Simulation summary

DFT-PBEsol predicts that Cs3KPt2H4 in #115 has a volume of 27.7 Å³ per atom. DFT-HSE06 gives Ga2Al2P3Sb in C2 a volume of 22.4 Å³ per atom. r2SCAN+D3(BJ) predicts that InBi in #129 has a volume of 30.5 Å³ per atom. In the lab, InBi (P4/nmm) shows a volume of 29.88 Å³/atom (diffraction). DFT-HSE06 predicts that In3GaS3Se3 in #146 has a volume of 22.7 Å³ per atom. DFT-PBEsol gives GdAlO3 in #167 a volume of 10.2 Å³ per atom. Experimentally, GdAlO3 (Pnma) has a volume of 10.38 Å³/atom (295 K, diffraction). DFT-r2SCAN gives Rh3Al in P63/mmc a volume of 13.7 Å³ per atom. DFT-PBEsol gives Cd3SnTe4 in R-3m a volume of 27.8 Å³ per atom. r2SCAN+rVV10 predicts that AlGa3Sb4 in #215 has a volume of 28.6 Å³ per atom. DFT-PBEsol predicts that TiVMo2O6 in #146 (remark: doubtful: it relaxed to a cell whose proportions differ from the given one's by over 8%) has a volume of 10.2 Å³ per atom. r2SCAN+D3(BJ)-ATM predicts that CsRbAu2Te2Se4 in #5 has a volume of 32.9 Å³ per atom. PET-MAD-S 1.6 (machine-learned potential) predicts that MgPb4Se2S3 in #44 has a volume of 26.2 Å³ per atom. r2SCAN+D4 gives Ga4AlBN6 in #146 (at 4 GPa) a volume of 9.9 Å³ per atom. r2SCAN+D3(BJ)-ATM+SOC gives Ti4IrRh in #123 a volume of 15.1 Å³ per atom. DFT-r2SCAN gives MoPt2-type WPt2 (at 8 GPa) a volume of 14.8 Å³ per atom. PET-OMat-S (machine-learned potential) predicts that TlMgGaCl6 in #149 has a volume of 28.8 Å³ per atom. DFT-r2SCAN gives InAl5N4P2 in R3 a volume of 15.0 Å³ per atom.